Calculated properties

## In2CO (R3m), (11-20) surface, 9.2 Å film
GGA-PBEsol results
remark: doubtful: it includes the strain energy of another functional's geometry
surface energy per unit area: 1.0 J/m^2

## rhombohedral Al2RuB6 (R-3m)
r²SCAN results
density of electronic states g(E) within roughly 0.4 eV on either side of the Fermi level: 0.394 states/eV per atom

## zinc-blende gallium phosphide, (1 1 0) surface, d_slab = 7.8 Å
r²SCAN results
remark: doubtful: it includes the strain energy of another functional's geometry
surface energy per unit area: 0.9 J/m^2
measured: surface energy = 1.5 J/m² (single crystal, (110) face, indentation bend fracture)

## CuNi (P4/mmm)
GGA-PBEsol results
atomic volume: 11 A^3/atom

## tetragonal GeSi2N4 (I-42d), neutral Ge-on-Si antisite, 28-atom cell, chemical potentials of the pure elements
MACE-MPA-0 (machine-learned potential) results
ΔEf: 2.5 eV

## Cd2SSe (Pmn21), (100) surface, 4.2 Å film
DFT-LDA results
E_vac − E_VBM: 6.1 eV

## trigonal MoTiN2 (P-3m1), (10-10) surface, d_slab = 9.8 Å
GGA-PBEsol results
average nearest-neighbor distance ⟨dNN⟩: 2.076 Å
slab thickness d between the centres of the outermost atoms: 8.600 Å
minimum nearest-neighbour distance: 1.969 Å

## monteponite (cadmium oxide)
GGA-PBE results
a: 4.779 Å
measured: a = 4.69 Å

## monoclinic BiSbSeTe2 (P2/m)
HSE03 results
calculated band gap: 0.3 eV

## trigonal InScN2 (P3m1), (11-20) surface, d_slab = 3.6 Å
B3LYP+D3(BJ)-ATM results
calculated direct gap Eg,dir: 2.917 eV

## TiZrSe2Te2, nanosheet
rSCAN results
density of electronic states g(E) within roughly 0.4 eV on either side of the Fermi level: 0.267 states/eV per atom

## monoclinic CdMg2C3N6 (C2/m)
GGA-PBEsol results
electron effective mass: 1.05 m_e

## zinc-blende ZnSe (F-43m), (110) surface, 8.0 Å film
GGA-PBE results
conduction band minimum below the vacuum level: 3.7 eV
measured: electron affinity = 4.12 eV ((110) face, photoemission ionisation energy minus band gap)

## β-Li2SO4 (P21/c)
r2SCAN+rVV10 results
electron effective mass: 0.64 m_e

## HgMgTe2 (R3m), (11-20) surface, 4.6 Å film
DFT-LDA results
E_vac − E_VBM: 5.7 eV

## rhombohedral Cd6SSe5 (R3), neutral S-on-Se antisite (site 2 of 3), 24-atom simulation cell
r²SCAN results
average outward displacement of the defect's nearest neighbors: -0.085 Å
maximum change in position of a host atom: 0.087 Å

## zinc-blende InAs (F-43m), neutral Li interstitial, 32-atom cell, In-rich
GGA-PBEsol results
ΔEf: -0.2 eV

## tetragonal Pd2GeSi (P4/mmm), (1 1 0) surface, d_slab = 8.6 Å
GGA-PBEsol results
remark: doubtful: it includes the strain energy of another functional's geometry
surface energy per unit area: 0.8 J/m^2

## rhombohedral VAl3O6 (R-3)
SevenNet-l3i5 (machine-learned potential) results
bulk modulus B0: 224 GPa

## ZrTiSi2 (Pmn21), neutral Zr interstitial, 32-atom cell
GGA-PBEsol results
density of electronic states g(E) within roughly 0.4 eV on either side of the Fermi level: 0.426 states/eV per atom

## orthorhombic AuCuTe (Cmcm), (0 1 0) surface, d_slab = 13.3 Å
DFT-LDA results
density of electronic states g(E) within roughly 0.2 eV on either side of the Fermi level: 0.241 states/eV per atom

## beta1-ZnNi, (1 1 0) surface, d_slab = 11.5 Å
GGA-PBEsol results
calculated band gap: 0.0 eV

## PNbS4 (I-4)
GGA-PBEsol results
calculated occupied-unoccupied gap: 0.000 eV

## cubic Nb3Sn (niobium-tin) (Pm-3m), (1 1 1) surface, d_slab = 9.6 Å
WC results
remark: doubtful: it includes the strain energy of another functional's geometry
surface energy per unit area: 1.8 J/m^2

## trigonal Zn8S5Se3 (P3m1), Cu incorporated on the Zn sublattice (site 8 of 8), with 12.5% copper
r²SCAN results
calculated maximum bandgap in the neighbourhood of the Fermi energy: 1.313 eV
calculated occupied-unoccupied gap: 0.000 eV

## SnGeSe2, nanosheet
GGA-PBE results
a: 4.104 Å
b-axis lattice constant: 4.436 Å
average nearest-neighbor distance ⟨dNN⟩: 2.625 Å
separation of the outermost nuclei along the surface normal: 2.692 Å
average distance between Ge and its 3 nearest neighbours: 2.639 Å

## monoclinic NbTaPdS6 (Cm), nanosheet, layer number N = 1
PET-OMat-S (machine-learned potential) results
remark: doubtful: it includes the strain energy of another functional's geometry
formation enthalpy: -0.8 eV per atom

## EuO (europium monoxide), film with its surfaces parallel to the (110) planes, around 9 angstroms thick, outermost europium swapped out for cerium
GGA-PBEsol results
density of electronic states g(E) within roughly 0.2 eV on either side of the Fermi level: 1.687 states/eV per atom
spin polarization near EF: 82.91 %
max. atomic spin moment ms: 6.526 μ_B

## B3 aluminum antimonide, (1 1 0) surface, d_slab = 8.7 Å
DFT-LDA results
remark: doubtful: it includes the strain energy of another functional's geometry
surface energy per unit area: 0.7 J/m^2

## In2GaSe3, sheet
HSE06@PBE results
conduction band minimum below the vacuum level: 3.9 eV

## B3 aluminum arsenide
HSEsol results
calculated maximum bandgap in the neighbourhood of the Fermi energy: 2.037 eV
calculated occupied-unoccupied gap: 2.037 eV
measured: band gap = 2.15 eV (zinc blende, 300 K, indirect)

## tetragonal MnNaP (P4/nmm), (1 0 0) surface, d_slab = 7.4 Å
r²SCAN results
magnetic moment: 0.9 μB/atom